Computed values

At the LDA+SOC level, tungsten sulfide (WS₂) (space group P6₃/mmc) (remark: without LO-TO splitting) shows a highest optical phonon frequency at Γ of 441 cm-1. As measured, it has a highest zone-centre phonon of 438.3 cm⁻¹ (powder, 300 K, infrared reflectance).

At the rVV10 level, WMo3Se2Te6 (space group P3m1) (-0.75% uniaxial strain along [0001]) shows a cell parameter a of 3.538 Å, a c of 27.76 Å, a volumetric mass density of 7.702 g/cm³, an average nearest-neighbour interatomic distance of 2.705 Å, a shortest bond length from W to its first coordination sphere of 2.605 Å and a maximum first-shell bond length around tungsten of 2.764 Å.

According to PBEsol, AlAs₂Ga₂Sb (space group Imm2) has a formation energy from the elements of -0.24 eV per atom.

At the PW91 level, scandium yttrium oxide (ScYO₃) (space group P3m1) shows a formation energy from the elements of -3.53 eV per atom.

According to HSE06, TiVO4 (space group I-4m2) (started as Imm2) has a maximum local spin moment of 0.802 μB.

At the WC level, B1 MgS (+1% equibiaxial strain in (001)) shows a reciprocal of the direction-averaged inverse hole effective mass of 0.487 m_e.

According to r2SCAN, Cu2NiSe3 (space group P-6m2) (remark: doubtful: it includes the strain energy of another functional's geometry) has a formation energy from the elements of -0.13 eV per atom.

According to PBE, intermetallic AgCuNiSn (space group Pmn2₁) has a cell volume per atom of 15.5 Å³/atom.

At the PBEsol level, zirconium titanium oxide (ZrTi₃O₈) (space group Cm) (+2% equibiaxial strain in (010)) shows a maximum first-shell bond length around titanium of 2.154 Å and an out-of-plane strain ε⊥ for the (010) orientation of -1.633 %.

According to EAM (force field), Ru (at a pressure of 4 GPa) has a bulk modulus B of 798 GPa. In the lab, Ru (hexagonal, P63/mmc) at ambient pressure shows a bulk modulus of 321 GPa.

At the GW (G0W0 from PBEsol) level, K2IBr (space group P4/mmm) shows a calculated E_gap of 5.15 eV.

At the PBE level, cubic BaTiO3 (space group Pm-3m) (remark: without LO-TO splitting) shows a highest optical phonon frequency at Γ of 453 cm-1. In experiments on BaTiO3 (P4mm), the highest zone-centre phonon is 515 cm⁻¹ (single crystal, Raman).

According to PBEsol, C₃Ge (space group Imm2) has a cell parameter a of 2.828 Å, a b of 9.652 Å, a c of 5.037 Å, a volumetric mass density of 5.249 g/cm³ and an average nearest-neighbour interatomic distance of 1.634 Å.

According to PBE, CsNbO₆SrW (space group F4̄3m) has a cell volume per atom of 13.6 Å³/atom.

According to PBE, intermetallic Co₃Fe (space group C2/m) has a formation energy from the elements of 0.02 eV per atom.

At the vdW-DF-cx level, magnesium cadmium zinc oxide (Mg₃CdZn₂O₆) (space group Pm) shows a cell volume per atom of 12.9 Å³/atom.

According to PBEsol, tantalum niobium nitride (TaNbN₂) (space group Imm2) (-3% equibiaxial strain in (100)) has a D(E) averaged from about 0.2 eV below to about 0.2 eV above EF of 0.077 states/eV per atom, an elastic strain energy of 48.95 meV/atom and an average in-plane stress (σxx + σyy)/2 (tensile > 0) of -25.14 GPa.

At the PBEsol level, a two-dimensional structure of GaIn₂Sb₃Se₆Te₃ (remark: doubtful) shows a valence band maximum below the vacuum level of 4.63 eV.

At the LDA level, Mo₄S₃Te₅ (space group P3m1) shows a formation energy from the elements of -0.54 eV per atom.

At the PBE level, CdSeTeZn (space group P3m1) (+0.5% equibiaxial strain in (0001)) (remark: without LO-TO splitting) shows a highest optical phonon frequency at Γ of 192 cm-1.

At the MACE-MPA-0 (machine-learned potential) level, LaLuAl2O6 (space group P-3m1) shows a G_Hill of 60.22 GPa, an isotropic Young's modulus in the Voigt–Reuss–Hill (VRH) scheme of 159.4 GPa, an elastic tensor component C11 of 182.2 GPa, an elastic tensor component C12 of 113.5 GPa, an elastic tensor component C13 of 136.3 GPa and an elastic tensor component C33 of 257.2 GPa.

According to PBE+D3, GeO₈Si₂Sn (space group P3) (+1.6% equibiaxial strain in (0001)) has a reciprocal of the direction-averaged inverse hole effective mass of 2.370 m_e, an elastic strain energy of 1.749 meV/atom and an average in-plane stress (σxx + σyy)/2 (tensile > 0) of 0.959 GPa.

At the PBE+U level, MgNiMn3O8 (space group R-3m) shows a cell volume per atom of 11.2 Å³/atom.

At the PBEsol level, intermetallic TaNbRu₂ (space group P4/mmm) (-0.8% equibiaxial strain in (001)) shows a D(E) averaged from about 0.2 eV below to about 0.2 eV above EF of 0.863 states/eV per atom, an average band velocity magnitude at EF of 4.084 10⁵ m/s and an average in-plane stress (σxx + σyy)/2 (tensile > 0) of -2.655 GPa.

At the r2SCAN level, lead tin selenide (Pb₄SnSe₅) (space group I4/mmm) shows a cell volume per atom of 29.1 Å³/atom.

At the PW91 level, gallium arsenide (GaAs) (at the lattice parameters of GaP) shows a reciprocal of the direction-averaged inverse hole effective mass of 0.132 m_e. In experiments on unstrained GaAs (F-43m), the hole mass is 0.51 m_e (300 K).

At the r2SCAN level, yttrium hafnium titanium oxide (Y₂HfTiO₇) (space group C2/m) (C2/m-ordered, unlike-pair fraction 100%) (remark: doubtful: it includes the strain energy of another functional's geometry) shows a formation energy from the elements of -3.68 eV per atom.

According to PBEsol, ScGa2AlS6 (space group R3) has a volumetric mass density of 3.639 g/cm³, an average nearest-neighbour interatomic distance of 2.393 Å, a cell parameter a of 6.189 Å, a c of 16.66 Å and a mean bond length between the S site and its 4 nearest neighbours of 2.475 Å.

According to PBEsol, magnesium cobalt oxide (MgCoO₂) (space group Pmn2₁) (-1% equibiaxial strain in (010)) has a cell volume per atom of 11.5 Å³/atom.

According to optB88-vdW, intermetallic CoPd₂Pt (space group P2/m) (at the lattice parameters of CoPd₂Ni) has a total magnetic moment per atom of 0.66 μB per atom.

At the r2SCAN level, a two-dimensional structure of Se₂SnTe₂Ti shows a formation energy from the elements of -0.62 eV per atom.

At the SevenNet-l3i5 (machine-learned potential) level, Hg4S3Se (space group P3m1) shows an elastic tensor component C44 of 11.25 GPa, a ν (Hill average) of 0.374, an aggregate compressional wave velocity VP of 2.972 km/s, a polycrystalline transverse sound velocity of 1.332 km/s and a θD from the mean sound velocity of 147.3 K.